Pb4Zn2S3Te3 (P3m1, No. 156), external pressure of 3 GPa / r²SCANh / calculated minimum direct energy gap: 1.377 eV
YAgSn2S4 (P2/m, No. 10) / DFT (r2SCAN) / calculated minimum direct energy gap: 1.033 eV
Sr2TeSe (P4/mmm, No. 123) / SCAN0 / calculated minimum direct energy gap: 2.454 eV
In5Ga3P4As4 (Cm, No. 8), +0.5% equibiaxial strain in (010) / B3LYP / calculated minimum direct energy gap: 1.209 eV
BiSbTe3, two-dimensional structure, +4% uniaxial strain along the shortest lattice vector, other dimensions fixed / HSEsol / calculated minimum direct energy gap: 1.240 eV
Ag2PdF3Br (Amm2, No. 38) / rMGGAC / calculated minimum direct energy gap: 1.292 eV
SnSb2Te4 (R-3m, No. 166), external pressure of 1.5 GPa / hybrid DFT (HSE06) / calculated minimum direct energy gap: 0.318 eV
SrB2PbO6 (R-3, No. 148), ε_biax = +3% in the (0001) plane, all other strains zero / r²SCANh / calculated minimum direct energy gap: 3.707 eV
MgCdZnHgSe4 (Pmm2, No. 25) / hybrid DFT (HSE06) / calculated minimum direct energy gap: 1.567 eV
Cd3ZnS4 (R-3m, No. 166), external pressure of 4 GPa / hybrid DFT (HSE06) / calculated minimum direct energy gap: 1.147 eV / median optical excitation energy: 5.800 eV
MgIn2HfO6 (R-3, No. 148), in the MgLa2HfO6 lattice / vdW-DF3-opt2 / calculated minimum direct energy gap: 1.658 eV
columbite-type tin dioxide / hybrid DFT (HSE06) / calculated minimum direct energy gap: 3.084 eV / median optical excitation energy: 10.86 eV; vs measured: SnO2 (Pbcn): band gap 3.74 eV (film, optical transmission)
HfSTe (F-43m, No. 216) / DFT (r2SCAN) (remark: doubtful: the gap is so narrow that the bands may be crossed or inverted) / calculated minimum direct energy gap: 0.043 eV
C9H8BrNS (P-1, No. 2), external pressure of 0.5 GPa / HSE06+D3 (remark: doubtful: the cells may differ in a second way, such as a distortion that only some of them made, so their differences needn't come from the stated change) / calculated minimum direct energy gap: 3.048 eV
F (I4/m), at 4 GPa / DSH / calculated minimum direct energy gap: 12.27 eV
InAl6Sb7 (R3, No. 146), in the InGa6Sb7 lattice / hybrid DFT (HSE06) / calculated minimum direct energy gap: 2.061 eV / harmonic mean of the directional hole effective masses: 0.188 m0